{"formula": "wurtzite CuCl", "case": "ε_[11̄00] = -0.8%, uniaxial", "expt.": "unstrained CuCl (P63mc): volume = 21.25 Å³/atom (diffraction)", "xc": "GFN1-xTB (tight binding)", "cell volume per atom [Å³ per atom]": 20.9}
{"formula": "WC-type NbN", "expt.": "volume = 10.44 Å³/atom (diffraction)", "xc": "GGA-PBE", "cell volume per atom [Å³ per atom]": 10.9}
{"formula": "NaLiVO₂", "sg": "Cm", "case": "ε_[010] = -0.75%, uniaxial", "xc": "MACE-MPA-0 (machine-learned potential)", "cell volume per atom [Å³ per atom]": 13.7}
{"formula": "beta-Ge₃N₄", "case": "ε_[11̄00] = +1.5%, uniaxial", "xc": "PET-OMAD-S (machine-learned potential)", "cell volume per atom [Å³ per atom]": 12.4}
{"formula": "InAl5P2As4", "sg": "Pmm2", "case": "+1.2% biaxial strain in the (010) plane", "xc": "GGA-PBEsol", "cell volume per atom [Å³ per atom]": 23.3}
{"formula": "Ga5P3As2", "sg": "R3m", "case": "-1% uniaxial strain along [0001]", "xc": "GGA-PBEsol", "cell volume per atom [Å³ per atom]": 21.0}
{"formula": "Ge5Si3", "sg": "P3m1", "case": "at 4 GPa", "xc": "PET-MAD-S 1.6 (machine-learned potential)", "cell volume per atom [Å³ per atom]": 20.8}
{"formula": "CuSbTe₂", "sg": "P4̄m2", "xc": "PBE+D3(BJ)", "cell volume per atom [Å³ per atom]": 27.3}
{"formula": "PbSiC₂", "sg": "P3m1", "xc": "PET-MAD-S 1.6 (machine-learned potential)", "cell volume per atom [Å³ per atom]": 14.2}
{"formula": "Co", "sg": "Im3̄m", "expt.": "Co (Fm-3m): volume = 11.13 Å³/atom (291 K, diffraction)", "xc": "r²SCAN", "cell volume per atom [Å³ per atom]": 11.1}
{"formula": "V2Pt3SSe9", "sg": "P3m1", "xc": "PBE+D3(BJ)", "cell volume per atom [Å³ per atom]": 19.8}
{"formula": "In₂B₂P₃Sb", "sg": "Cmm2", "xc": "PET-OMAD-S (machine-learned potential)", "cell volume per atom [Å³ per atom]": 19.1}
{"formula": "Laves phase CsBi2", "sg": "Fd-3m", "xc": "PET-OMat-S (machine-learned potential)", "cell volume per atom [Å³ per atom]": 39.6}
{"formula": "In₂CTe", "sg": "R3m", "case": "+0.5% (0001) biaxial strain", "xc": "PET-MAD-S 1.6 (machine-learned potential)", "cell volume per atom [Å³ per atom]": 25.0}
{"formula": "TiGeSi", "sg": "Fdd2", "xc": "DFT-LDA", "cell volume per atom [Å³ per atom]": 14.3}
{"formula": "MnRhPdSn", "sg": "F4̄3m", "case": "at a pressure of 15 GPa", "xc": "GGA-PBEsol", "cell volume per atom [Å³ per atom]": 14.3}
{"formula": "Pb2ZrSnO6", "sg": "R3m", "xc": "MACE-MPA-0 (machine-learned potential)", "cell volume per atom [Å³ per atom]": 14.8}
{"formula": "K₃CuCrO₄", "sg": "Cmcm", "xc": "PBE+U", "cell volume per atom [Å³ per atom]": 18.1}
{"formula": "IrMoO₅", "sg": "Amm2", "xc": "SevenNet-l3i5 (machine-learned potential)", "cell volume per atom [Å³ per atom]": 13.4}
{"formula": "HfTa2NbN4", "sg": "P3m1", "case": "P3m1 order with 10% unlike pairs", "xc": "MACE-MPA-0 (machine-learned potential)", "cell volume per atom [Å³ per atom]": 11.0}
{"formula": "ScLaAl₂O₆", "sg": "P3̄m1", "xc": "GGA-PBE", "cell volume per atom [Å³ per atom]": 12.1}
{"formula": "PbCdSe2", "sg": "R-3m", "xc": "GGA-PBE", "cell volume per atom [Å³ per atom]": 26.7}
{"formula": "D023-ZrGa3", "sg": "I4/mmm", "xc": "rSCAN", "cell volume per atom [Å³ per atom]": 16.9}
{"formula": "PbSi4C7", "sg": "P-6", "case": "at 2 GPa", "xc": "DFT-LDA", "cell volume per atom [Å³ per atom]": 12.7}